DFT results

Formula  Space group  Case  expt.  Theory  Remark  Result
scandium nitride Sc7N  R-3m  -  -  DFT-r2SCAN  -  calculated band gap 0.00 eV
NiFeAl2S5  Cm  -  -  r2SCAN+rVV10  -  cell volume per atom 16.8 Å³/atom
GeHf6O20Zr3  P-42m  -  -  DFT-HSE06  -  calculated smallest direct gap 5.91 eV; calculated band gap with SOC 5.91 eV; volumetric mass density 8.81 g/cm^3; energy above the convex hull of competing phases 33 meV/atom
Fe2AlVO6  Pna21  -  -  r2SCAN+U  -  cell volume per atom 10.3 Å³/atom
silver zinc tin sulfide Ag2ZnSnS3  Cm  -  -  r2SCAN+rVV10  -  total magnetic moment per atom 0.00 μ_B/atom
PdCu  Cmcm  -  PdCu (Pm-3m): volume 13.34 Å³/atom (diffraction)  DFT-r2SCAN  -  cell volume per atom 13.3 Å³/atom
potassium sodium chromium hydride K2NaCr3H12  Pmna  -  -  DFT-r2SCAN  -  cell volume per atom 11.3 Å³/atom
In2GeTe4  P21/m  -  -  r2SCAN+rVV10  -  total magnetic moment per atom 0.00 μ_B/atom
gallium ruthenium oxide Ga5RuO4  P2_1/c  -  -  DFT-r2SCAN  -  volumetric mass density 7.21 g/cm^3; energy above the convex hull of competing phases 80 meV/atom; cohesive energy per atom 4.64 eV atom⁻¹; total density of states (TDOS) at E_F 0.14 per eV per atom
Mo3Mn intermetallic  P4/mmm  -  -  DFT-r2SCAN  -  bulk modulus K 204 GPa
MgZrTe3  P63/mmc  -  -  r2SCAN+rVV10  -  cell volume per atom 33.9 Å³/atom
cobalt rhodium antimonide Co2RhSb3  P6_3/mmc  -  -  r2SCAN+rVV10  -  cell volume per atom 17.2 Å³/atom
titanium niobium oxide TiNb2O4  P1  -  -  r2SCAN+U  -  volumetric mass density 5.48 g/cm^3; energy above the convex hull of competing phases 74 meV/atom
BaCuGeLiSe4  I-4  -  -  DFT-r2SCAN  -  ε_∞ (r2SCAN) 6.68
nickel scandium oxide Ni2Sc2O5  P2_1/c  -  -  r2SCAN+U  -  E_f -2.69 eV atom⁻¹
zinc(II) sulfide (ZnS)  Pa-3  -  ZnS (16-layer polytype, P63mc): volume 19.78 Å³/atom (diffraction)  DFT-r2SCAN  -  cell volume per atom 18.1 Å³/atom
ScTa6Ge  F4132  -  -  DFT-r2SCAN  -  total magnetic moment per atom 0.00 μ_B/atom
tungsten molybdenum rhenium carbide WMo4ReC6  P-62m  -  -  DFT-r2SCAN  -  bulk modulus K 386 GPa
AlMn4SnTaW  R3m  -  -  r2SCAN+rVV10  -  maximum local magnetic moment 3.34 μ_B; μ_0M 1.01 T; abs((N_↑ − N_↓)/(N_↑ + N_↓)) at E_F 4 %; magnetic energy difference ΔE = E_other − E_FM (lowest-energy other order) 128 meV per magnetic atom
iron aluminum chromium oxide FeAlCr2O6  R3  -  -  r2SCAN+U  -  maximum local magnetic moment 3.92 μ_B; μ_0M 0.12 T; magnetic energy difference ΔE = E_other − E_FM (lowest-energy other order) -87 meV per magnetic atom
lanthanum rhodium germanide La2Rh3Ge  R-3m  (10-11) face  -  DFT-PBEsol  -  E_surf 1.38 J m-2
bismuth iridium oxide Bi2IrO5  Pm  -  -  r2SCAN+rVV10  -  volumetric mass density 10.52 g/cm^3; energy above the convex hull of competing phases 39 meV/atom; cohesive energy per atom 4.55 eV atom⁻¹; total density of states (TDOS) at E_F 0.27 per eV per atom
lutetium nickel oxide LuNiO2  P2_1/m  -  -  r2SCANh  the magnetic order is undecided  maximum local magnetic moment 1.07 μ_B; μ_0M 0.20 T; magnetic energy difference ΔE = E_other − E_FM (lowest-energy other order) 114 meV per magnetic atom
magnesium nickel antimonide Mg3NiSb  P-3m1  -  -  r2SCAN+rVV10  -  calculated band gap 0.00 eV